Computed values

We ran AM05 on a silver-for-tungsten substitution in WAlO4 (#12) (1 in 8) and found that its total magnetic moment per cell is 0.999 Bohr magnetons and its largest single-site spin moment (m_max) is 0.450 Bohr magnetons. We ran optPBE-vdW on a neutral H interstitial in Ca2LaFeO6 (R-3) (40-atom cell) (remark: not the ground state; doubtful: the moment doesn't fit the electron count, so bands are partly filled on this k-mesh) and found that its total magnetic moment per cell is 12.64 Bohr magnetons and its largest single-site spin moment (m_max) is 2.958 Bohr magnetons. When an oxygen-for-fluorine substitution (site 3 of 3) in Ge2SnF8 (#12) (1 in 24) is calculated with LDA, the total magnetic moment per cell is 1 Bohr magnetons and the largest single-site spin moment (m_max) is 0.480 Bohr magnetons. We ran SCAN+rVV10 on the neutral lithium interstitial in Ba2Lu2O5 (#46) (36-atom cell) and found that its total magnetic moment per cell is 1 Bohr magnetons and its largest single-site spin moment (m_max) is 0.066 Bohr magnetons. We ran PBEsol on a germanium-for-niobium substitution in fergusonite LuNbO4 (#15) (1 in 4) and found that its total magnetic moment per cell is 0.995 Bohr magnetons and its largest single-site spin moment (m_max) is 0.150 Bohr magnetons. We ran GAM on a lead-for-gallium substitution (next to 1 In and 3 Se) in ordered In0.5Ga0.5Se (#187) (1 in 12) (remark: doubtful) and found that its total magnetic moment per cell is 0.334 Bohr magnetons and its largest single-site spin moment (m_max) is 0.045 Bohr magnetons. When Hg substituting for Tl in a sheet of CaTlI3 (1 in 6) is calculated with r2SCAN, the total magnetic moment per cell is 1 Bohr magnetons and the largest single-site spin moment (m_max) is 0.379 Bohr magnetons. When a neutral hydrogen monovacancy in SrH4O2I2 (#12) (27-atom cell) is calculated with PBEsol, the total magnetic moment per cell is 1 Bohr magnetons and the largest single-site spin moment (m_max) is 0.283 Bohr magnetons. We ran r2SCAN on a neutral Ga-on-As antisite (next to 2 Al, 1 Ga and 1 In) in InGaAlAs3 (C2) (36-atom cell) (remark: doubtful: the moment doesn't fit the electron count, so bands are partly filled on this k-mesh) and found that its total magnetic moment per cell is 0.667 Bohr magnetons and its largest single-site spin moment (m_max) is 0.097 Bohr magnetons. As measured, Bi2Fe4O9 (Pbam) has an ordered moment of 3.52 μB (single crystal, for Fe, 15 K, single-crystal neutron diffraction). We ran PBEsol on Bi2Fe4O9 (#26) and found that its total magnetic moment per cell is 23.95 Bohr magnetons and its largest single-site spin moment (m_max) is 3.446 Bohr magnetons. We ran vdW-DF2 on a bismuth-for-selenium substitution in CuGa2AsSe2 (#119) (1 in 10) (remark: doubtful: the moment doesn't fit the electron count, so bands are partly filled on this k-mesh) and found that its total magnetic moment per cell is 0.547 Bohr magnetons and its largest single-site spin moment (m_max) is 0.171 Bohr magnetons. We ran MS-B86bl on Fe substituting for V in LiVSe2 (R3m) (1 in 7) and found that its total magnetic moment per cell is 15 Bohr magnetons and its largest single-site spin moment (m_max) is 3.383 Bohr magnetons. When Ti substituting for Ga in wurtzite GaAs (P63mc) (1 in 24) is calculated with EV93, the total magnetic moment per cell is 0.997 Bohr magnetons and the largest single-site spin moment (m_max) is 0.796 Bohr magnetons. When Fe substituting for Ge in post-perovskite MgGeO3 (Cmcm) (1 in 6) is calculated with r2SCAN, the total magnetic moment per cell is 4 Bohr magnetons and the largest single-site spin moment (m_max) is 3.274 Bohr magnetons. We ran WC on a neutral aluminum monovacancy (site 4 of 4) in CdAl4P4Se (#160) (40-atom cell) and found that its total magnetic moment per cell is 1 Bohr magnetons and its largest single-site spin moment (m_max) is 0.246 Bohr magnetons. We ran r2SCAN on a silver-for-strontium substitution (12-fold site) in Ruddlesden–Popper Sr3Ti2O7 (#139) (1 in 6) and found that its total magnetic moment per cell is 0.999 Bohr magnetons and its largest single-site spin moment (m_max) is 0.365 Bohr magnetons. We ran PBEsol on a niobium-for-calcium substitution in fluorite CaF2 (1 in 8) and found that its total magnetic moment per cell is 1 Bohr magnetons and its largest single-site spin moment (m_max) is 0.656 Bohr magnetons. When a selenium-for-bromine substitution in BeCu2Br4 (#121) (1 in 20) is calculated with r²SCAN+rVV10, the total magnetic moment per cell is 1 Bohr magnetons and the largest single-site spin moment (m_max) is 0.199 Bohr magnetons. We ran LAK on a neutral scandium monovacancy (site 4 of 4) in YSc4InN6 (#6) (24-atom cell) (remark: doubtful: the moment doesn't fit the electron count, so bands are partly filled on this k-mesh) and found that its total magnetic moment per cell is 2.839 Bohr magnetons and its largest single-site spin moment (m_max) is 0.431 Bohr magnetons. When a neutral hydrogen monovacancy in LiH2AsOF6 (#74) (44-atom cell) is calculated with r2SCAN, the total magnetic moment per cell is 1 Bohr magnetons. We ran r²SCAN+rVV10 on a chromium-for-magnesium substitution in zinc-blende MgSe (1 in 27) and found that its total magnetic moment per cell is 4 Bohr magnetons and its largest single-site spin moment (m_max) is 3.667 Bohr magnetons. When an antimony-for-tellurium substitution (site 2 of 2) in BiTe2Br4 (#2) (1 in 8) is calculated with PBEsol+D3(BJ), the total magnetic moment per cell is 1 Bohr magnetons and the largest single-site spin moment (m_max) is 0.397 Bohr magnetons. When H substituting for O in α-cristobalite SiO2 (P41212) (1 in 32) is calculated with PBEsol, the total magnetic moment per cell is 1 Bohr magnetons and the largest single-site spin moment (m_max) is 0.133 Bohr magnetons. We ran r²SCAN+D3(BJ) on a neutral Te vacancy (next to 2 Hf and 1 Zr) in HfZrSe3Te (Pm) (24-atom cell) (remark: doubtful: the moment doesn't fit the electron count, so bands are partly filled on this k-mesh) and found that its total magnetic moment per cell is 1.574 Bohr magnetons and its largest single-site spin moment (m_max) is 0.317 Bohr magnetons. When In substituting for Sr (9-fold site) in Sr2BN2F (Pnma) (1 in 16) is calculated with r²SCAN+D4, the total magnetic moment per cell is 1 Bohr magnetons and the largest single-site spin moment (m_max) is 0.153 Bohr magnetons. We ran r²SCAN+D3(BJ)-ATM on an aluminum-for-germanium substitution (site 1 of 2) in ordered Zr0.5Ti0.5GeO4 (#3) (1 in 4) and found that its total magnetic moment per cell is 1 Bohr magnetons and its largest single-site spin moment (m_max) is 0.117 Bohr magnetons. When a neutral tellurium monovacancy (next to 2 V and 1 Zr) in a sheet of Zr2VTe6 (27-atom cell) is calculated with TM (remark: doubtful), the total magnetic moment per cell is 5.92 Bohr magnetons. When Hg substituting for Al (site 2 of 4) in kyanite (Al2SiO5) (P-1) (1 in 8) is calculated with r²SCAN+D3(BJ), the total magnetic moment per cell is 1 Bohr magnetons and the largest single-site spin moment (m_max) is 0.288 Bohr magnetons. When a neutral fluorine monovacancy (site 2 of 3) in MoMnF5 (#15) (28-atom cell) is calculated with PBEsol, the total magnetic moment per cell is 7.002 Bohr magnetons and the largest single-site spin moment (m_max) is 4.500 Bohr magnetons. We ran vdW-DF on a vanadium-for-magnesium substitution (6-fold site) in Mg2TiO4 (#91) (1 in 8) and found that its total magnetic moment per cell is 3 Bohr magnetons and its largest single-site spin moment (m_max) is 2.283 Bohr magnetons. We ran r²SCAN+D3(BJ)-ATM on W substituting for Si in SiN2 (Pa-3) (1 in 16) and found that its total magnetic moment per cell is 2 Bohr magnetons and its largest single-site spin moment (m_max) is 1.070 Bohr magnetons. When a selenium-for-arsenic substitution in Cs2NiAs2 (#15) (1 in 12) is calculated with r²SCAN+rVV10, the total magnetic moment per cell is 1 Bohr magnetons and the largest single-site spin moment (m_max) is 0.249 Bohr magnetons.